Computed values

r²SCAN+D4 gives rock-salt IRb (Fm-3m, cubic) a longitudinal sound speed cl of 2.34 km/s, a transverse sound velocity of 1.27 km/s and a θ_Debye of 107 K. When IRb (Fm-3m) is measured, the longitudinal speed of sound is 2.231 km/s (NaCl structure, polycrystal, derived from elastic constants and density, VRH average), the transverse speed of sound is 1.2 km/s (at 298 K) and the Debye temperature is 103 K (from elastic constants).
LAK gives α-CCuNS a unit-cell parameter a of 6.690 Å, a lattice constant b of 11.057 Å and a c-axis lattice parameter of 7.294 Å. As measured, it has a = 6.662, b = 10.994, c = 7.224 Å (diffraction, on the paper's own axes).
BLYP predicts that BrCdHgS (Cmmm, orthorhombic) has a heat of formation of -0.5 eV per atom.
LAK gives Ni4B3 (Pnma) a cell volume per atom of 9 Å³ per atom. In the lab, it shows a volume of 8.36 Å³/atom (diffraction).
r²SCAN+D3 gives EuGeLi2S4 (I-42m, tetragonal) a cell volume per atom of 20 Å³ per atom.
LDA predicts that cubic Y2O3 (Ia-3) has a cell volume per atom of 14 Å³ per atom. Experiment gives Y2O3 (Ia-3) a volume of 14.81 Å³/atom (diffraction).
r²SCAN0 predicts that F6Rb2Zr (P-3m1, trigonal) has an ω_max(Γ) with LO-TO splitting of 597 cm⁻¹.
LAK gives TlSe-type InSe2Tl a cell volume per atom of 31 Å³ per atom. When it is measured, the volume is 27.77 Å³/atom (diffraction).
PBE predicts that NdO4P (P21/c, monoclinic) has a bulk modulus B0 of 111 GPa. Measurements on it find a bulk modulus of 127 GPa (polycrystal).
rVV10 predicts that NiAs-type NiS has a unit-cell parameter a of 3.501 Å and a c-axis lattice parameter of 5.295 Å. In experiments on it, a = 9.616 Å (hexagonal).
rev-vdW-DF2 predicts that B2CNi2Y (I4/mmm, tetragonal) has a longitudinal sound speed cl of 6.86 km/s, a transverse sound velocity of 3.50 km/s and a θ_Debye of 525 K. As measured, it has a Debye temperature of 525 K (body-centred tetragonal borocarbide, single crystal, from elastic constants, resonant ultrasound spectroscopy).
LAK predicts that NiWO4 (P2/c) has a computed lowest direct bandgap of 2.70 eV. Experimentally, NiWO4 (P2/c) has a smallest direct gap of 3.0 eV (nanostructure, UV-Vis-NIR absorbance).